{"compound": "PtSn₂Hf₂Se₁₀", "space_group": "P3m1", "method": "rSCAN", "remark": "doubtful: it includes the strain energy of another functional's geometry", "E_f [eV/atom]": -0.9}
{"compound": "ordered PdSn₀.₅Ge₀.₅", "space_group": "Pmn2₁", "method": "r2SCAN+rVV10", "remark": "doubtful: it includes the strain energy of another functional's geometry", "E_f [eV/atom]": -0.5}
{"compound": "Bi4InGaSb2Te12", "space_group": "Pm", "method": "LDA", "E_f [eV/atom]": -0.2}
{"compound": "ordered Zn₀.₅Cd₀.₅Bi₂O₆", "space_group": "Pm", "method": "MACE-MPA-0+D3(BJ) (machine-learned potential)", "E_f [eV/atom]": -1.0}
{"compound": "PtW", "space_group": "P4/mmm", "method": "PET-MAD-S 1.6 (machine-learned potential)", "E_f [eV/atom]": -0.2}
{"compound": "tin(IV) oxide", "space_group": "P3₁21", "method": "SevenNet-0 (machine-learned potential)", "E_f [eV/atom]": -1.4, "experimental value": "SnO2 (rutile, P42/mnm): formation enthalpy = -138.8 kcal/mol"}
{"compound": "In3GaAl4N8", "space_group": "P1", "method": "SevenNet-l3i5+D3(BJ) (machine-learned potential)", "E_f [eV/atom]": -0.8}
{"compound": "SnZrN₂Cl₂", "space_group": "C2/m", "method": "PET-OMat-S+D3(BJ) (machine-learned potential)", "E_f [eV/atom]": -1.2}
{"compound": "AlScIn₄As₆", "space_group": "P3m1", "method": "GGA-PBEsol", "remark": "doubtful", "E_f [eV/atom]": -0.3}
{"compound": "α′-FeCo", "method": "r²SCAN", "remark": "doubtful: it includes the strain energy of another functional's geometry", "E_f [eV/atom]": -0.2}
{"compound": "In₂GeSiO₇", "space_group": "Cm", "method": "SevenNet-0 (machine-learned potential)", "E_f [eV/atom]": -2.0}
{"compound": "PtAu", "space_group": "R-3m", "method": "MACE-MPA-0 (machine-learned potential)", "E_f [eV/atom]": 0.0}
{"compound": "ordered Ga₀.₈₇₅Al₀.₁₂₅Sb₀.₂₅P₀.₁₂₅As₀.₆₂₅", "space_group": "Pm", "method": "PET-MAD-S 1.6 (machine-learned potential)", "E_f [eV/atom]": -0.4}
{"compound": "Sc3Cu2AuSi3", "space_group": "Amm2", "method": "r²SCAN", "remark": "doubtful: it includes the strain energy of another functional's geometry", "E_f [eV/atom]": -0.7}
{"compound": "ordered AlP₀.₇₅As₀.₂₅", "space_group": "Pm", "method": "GGA-PBEsol", "E_f [eV/atom]": -0.5}
{"compound": "Ga2Al3As5", "space_group": "Cm", "method": "r²SCAN", "E_f [eV/atom]": -0.6}
{"compound": "CaNaHSiO₄", "space_group": "P2₁", "method": "GGA-PBE", "E_f [eV/atom]": -2.5}
{"compound": "Mo₂WTaS₈", "space_group": "Cm", "system": "2D sheet, 1 monolayer", "method": "rev-vdW-DF2", "E_f [eV/atom]": -1.0}
{"compound": "modified-fluorite ruthenia", "method": "SevenNet-0 (machine-learned potential)", "E_f [eV/atom]": -1.0, "experimental value": "RuO2 (P42/mnm): formation enthalpy = -305.1 kJ/mol (298 K, Kubaschewski thermochemical tables)"}
{"compound": "VScSi₂", "space_group": "Pmc2₁", "method": "PET-OMat-S (machine-learned potential)", "E_f [eV/atom]": -0.5}
{"compound": "B2 cobalt monoaluminide", "space_group": "Pm3̄m", "method": "MACE-MPA-0 (machine-learned potential)", "E_f [eV/atom]": -0.6, "experimental value": "formation enthalpy = -0.572 eV/atom (298 K)"}
{"compound": "HfSSe", "space_group": "C2/m", "method": "PBE+D3(BJ)", "E_f [eV/atom]": -1.5}
{"compound": "Cs2LiGaHF5", "space_group": "Cm", "method": "LDA", "E_f [eV/atom]": -2.6}
{"compound": "ordered Zn₀.₅Cd₀.₅Al₂Se₄", "space_group": "C2", "method": "GGA-PBEsol", "E_f [eV/atom]": -0.8}